1. K$_{2}$Pd$_{3}$As (R$\bar{3}$m, rhombohedral): r2SCAN formation enthalpy -0.34 eV per atom
2. GaTeCl (Pnnm, orthorhombic): r²SCAN+rVV10, averaged at 300 K avg. m$_{h}$* 0.47 m_0
3. SiO2: α-quartz with 2 O removed, structure a046f6: PBEsol E − E$_{start}$ 0.26 eV
4. Si: silicon with 1 C, 2 N and 1 H added, and 1 Si removed, in charge state +1, structure 9fe6ea: PBEsol E − E$_{start}$ -2.01 eV
5. LaPt (P6$_{3}$/mmc, hexagonal): PBE formation enthalpy -1.12 eV per atom [expt.: LaPt (Cmcm): formation enthalpy -199 kJ/mol (298 K, high temperature calorimetry)]
6. La$_{2}$AuO$_{2}$ (I4/mmm, tetragonal), (103) surface plane: r²SCAN+rVV10 electron work function 2.39 eV
7. TlBiMoO$_{6}$ (Fmm2, orthorhombic): r²SCAN+U mean atomic volume 14.8 Å³ per atom
8. NaGdS$_{2}$ (C2/m, monoclinic): HSE06 calculated band-gap energy 3.02 eV [expt.: NaGdS2 (R-3m): band gap 3.76 eV (doped, band edge in photoluminescence excitation)]
9. KCdCl3 (Pnma): r²SCAN+rVV10 formation enthalpy -1.82 eV per atom [expt.: formation enthalpy -844.7 kJ/mol (298 K, quoted from Glushko's handbook)]
10. Ru$_{2}$Pd$_{3}$ (R$\bar{3}$m, rhombohedral): r2SCAN net spin moment 0.00 Bohr magnetons per atom
11. WSe2: monolayer WSe2 with 2 O added and 1 Se removed, structure 94c1af: PBEsol E − E$_{start}$ -0.08 eV
12. LiLaSn (F$\bar{4}$3m, cubic), (210) surface plane: PBE surface energy γ 0.66 J m-2